Simulation summary

Q: What does hybrid DFT (HSE06) give for a random alloy of MoxZr1−xSe2 (x = 0.65) (R3m)?
A: The theoretical E_g is 0.42 eV.

Task: estimate the r²SCAN+rVV10 result for claudetite II (As2O3).
Answer: theoretical E_g 3.63 eV
In the lab, it shows a band gap of 4.0 eV (monoclinic).

Q: What does hybrid DFT (HSE06) give for a random alloy of CdS1−xSex (x = 0.75) (P6_3mc)?
A: The theoretical E_g is 1.71 eV.

Task: estimate the hybrid DFT (HSE06) result for a random alloy of InxGa1−xAs (x = 0.889) (F-43m).
Answer: theoretical E_g 0.49 eV

Task: estimate the DFT (r2SCAN) result for Ag2Ta4O11 (R-3c).
Answer: theoretical E_g 2.89 eV
In experiments on it, the band gap is 3.9 eV (powder).

Task: estimate the hybrid DFT (HSE06) result for a random alloy of ZnTe1−xSex (x = 0.511) (F-43m).
Answer: theoretical E_g 2.13 eV

Q: What does hybrid DFT (HSE06) give for a random alloy of LaV0.625Y0.375O3 (Pnma)?
A: The theoretical E_g is 2.69 eV.

Task: estimate the hybrid DFT (HSE06) result for a random alloy of Zn(GaxRh1−x)2O4 (x = 0.75) (Fd-3m).
Answer: theoretical E_g 3.28 eV

Q: What does hybrid DFT (HSE06) give for a random alloy of NixMg1−xMoO4 (x = 0.75) (P2/c)?
A: The theoretical E_g is 3.38 eV.

Q: What does r²SCAN+rVV10 give for CoTeS (P3m1)?
A: The theoretical E_g is 0.00 eV.

Task: estimate the r²SCAN+rVV10 result for Ga2TeSe2 (I4_1md).
Answer: theoretical E_g 2.02 eV

Q: What does hybrid DFT (HSE06) give for a random alloy of Bi2O2Te0.25Se0.75 (I4/mmm)?
A: The theoretical E_g is 0.83 eV.

Task: estimate the hybrid DFT (HSE06) result for a random alloy of Ge(Se1−xSx)2 (x = 0.75) (I-42d).
Answer: theoretical E_g 2.98 eV

Task: estimate the hybrid DFT (HSE06) result for a random alloy of YVxP1−xO4 (x = 0.5) (I4_1/amd).
Answer: theoretical E_g 4.75 eV

Task: estimate the r²SCAN+rVV10 result for Sb4Te2S (R-3m).
Answer: theoretical E_g 0.00 eV

Q: What does hybrid DFT (HSE06) give for a random alloy of CuAlxIn1−xS2 (x = 0.125) (I-42d)?
A: The theoretical E_g is 1.38 eV.

Task: estimate the hybrid DFT (HSE06) result for a random alloy of Sr0.933Ag0.067O (Fm-3m).
Answer: theoretical E_g 1.17 eV

Q: What does hybrid DFT (HSE06) give for a random alloy of Mo0.5Cr0.5Si2 (P6222)?
A: The theoretical E_g is 0.99 eV.

Task: estimate the r²SCAN+rVV10 result for CeYC2Cl2 (Cm).
Answer: theoretical E_g 0.00 eV

Task: estimate the DFT (r2SCAN) result for Ti2AlN (R-3m).
Answer: theoretical E_g 0.00 eV
Experimentally, Ti2AlN (MAX phase, P63/mmc) has a band gap of 0 eV (a metal, no gap).

Task: estimate the r²SCAN+rVV10 result for Ba2CuAg (R3m).
Answer: theoretical E_g 0.00 eV

Q: What does DFT (r2SCAN) give for wurtz-stannite Cu2HgSiSe4?
A: The theoretical E_g is 0.30 eV.

Q: What does DFT (r2SCAN) give for CaCuP2O7 (P21/c)?
A: The theoretical E_g is 1.57 eV.

Q: What does DFT (r2SCAN) give for Sr2MgOsO6 (I4/m)?
A: The theoretical E_g is 0.00 eV.

Task: estimate the hybrid DFT (HSE06) result for a random alloy of Ba2LaNb0.5Bi0.5O6 (C2/m).
Answer: theoretical E_g 3.88 eV

Q: What does DFT (r2SCAN) give for Sr2NiScPO3 (P4/nmm)?
A: The theoretical E_g is 0.00 eV.
Experimentally, it has a band gap of 0 eV (a metal, no gap).

Q: What does hybrid DFT (HSE06) give for a random alloy of WTe1.933S0.067 (P63/mmc)?
A: The theoretical E_g is 1.26 eV.

Q: What does hybrid DFT (HSE06) give for a random alloy of CaVxZr1−xO3 (x = 0.5) (Pnma)?
A: The theoretical E_g is 2.44 eV.

Q: What does r²SCAN+rVV10 give for TaPtTe5 (Cmcm)?
A: The theoretical E_g is 0.00 eV.

Task: estimate the r²SCAN+rVV10 result for CdI (P-3m1).
Answer: theoretical E_g 2.17 eV

Task: estimate the hybrid DFT (HSE06) result for a random alloy of ZnxMn1−xS (x = 0.75) (F-43m).
Answer: theoretical E_g 3.17 eV

Task: estimate the hybrid DFT (HSE06) result for a random alloy of FexAl1−xBO3 (x = 0.5) (R-3c).
Answer: theoretical E_g 3.83 eV